First-principles data

Formula & Symmetry & Case & Theory & Remark & Result & experiment \\
\hline
In-La co-doped wurtzite AlN with 8.33% In and 8.33% La on the cation sites & - & zero external stress, random alloy modelled by one Al40In4La4N48 SQS & r²SCAN+rVV10 & not checked against measurements & unit-cell dimension a 3.209 angstrom; lattice parameter c 5.141 angstrom & - \\
wurtzite GaN with 33.3% Gd on the cation sublattice & - & (0001) film, -2% biaxial strain, one Ga32Gd16N48 SQS & r²SCAN & not checked against measurements & unit-cell dimension a 3.345 angstrom; lattice parameter c 5.479 angstrom & - \\
Al2NiY & Cmcm & axes a < c < b & r²SCAN & - & length of lattice vector a 4.030 angstrom; b 10.290 angstrom; c 6.843 angstrom & - \\
polar orthorhombic (Pca21) Hf0.5Zr0.5O2 with La on 12.5% of the cation sites and compensating vacancies on 3.12% of the O sites & - & (111) film at 0% biaxial strain, one quasi-random Hf14Zr14La4O62 cell & GGA-PBEsol & not checked against measurements & unit-cell dimension a 5.265 angstrom; lattice parameter b 5.121 angstrom; lattice parameter c 5.161 angstrom & - \\
CaNi2Si & P63/mmc & - & r²SCAN & - & length of lattice vector a 3.9624 angstrom; c 9.8338 angstrom & a = 4.004, c = 9.886 Å (diffraction) \\
Sn3NiBa & I4mm & - & r²SCAN & - & length of lattice vector a 4.833 angstrom; c 10.974 angstrom & a = 4.82 Å (single crystal, single-crystal X-ray diffraction) \\
wurtzite Al0.75Sc0.25N with Be on 12.5% of the cation sites and compensating vacancies on 4.17% of the N sites & - & stress-free, one quasi-random Al30Sc12Be6N46 cell & GGA-PBEsol & not checked against measurements & unit-cell dimension a 3.210 angstrom; lattice parameter c 4.943 angstrom & - \\
vacancy-compensated Sr-doped Pca2₁ Hf0.5Zr0.5O2, Sr on 3.12% of cation sites and vacancies on 1.56% of O sites & - & (111) film, +3% biaxial strain, one Zr16Hf15SrO63 SQS & DFT-LDA & not checked against measurements & unit-cell dimension a 5.260 angstrom; lattice parameter b 5.070 angstrom; lattice parameter c 5.084 angstrom & - \\
vacancy-compensated Ga-doped Pca2₁ Hf0.5Zr0.5O2, Ga on 6.25% of cation sites and vacancies on 1.56% of O sites & - & (001) film, -3% biaxial strain, one Hf15Zr15Ga2O63 SQS & GGA-PBEsol & not checked against measurements & unit-cell dimension a 5.078 angstrom; lattice parameter b 4.872 angstrom; lattice parameter c 5.156 angstrom & - \\
wurtzite GaN with 33.3% Y on the cation sublattice & - & (0001) film, -2% biaxial strain, one Ga32Y16N48 SQS & r²SCAN+rVV10 & not checked against measurements & unit-cell dimension a 3.330 angstrom; lattice parameter c 5.414 angstrom & - \\
Au2YSi2 & I4/mmm & - & r²SCAN & - & length of lattice vector a 4.250 angstrom; c 10.171 angstrom & a = 4.23, c = 10.18 Å (ThCr2Si2 type, X-ray powder diffraction) \\
rutile TiO2 with 2 Al for Ti and 1 O vacancy in 16 formula units & - & lowest arrangement found, (101) film clamped to the lattice of SnO2, space group P1, the ideal rutile cell's axes & GGA-PBEsol & not checked against measurements; the rutile cell can't hold a distortion that may lower it; for one orientation of the dopants & length of lattice vector a 4.757 angstrom; b 4.769 angstrom; c 2.909 angstrom; formula unit volume V_fu 32.91 Å^3; maximum lattice angle deviation from 90° 4.1 deg & - \\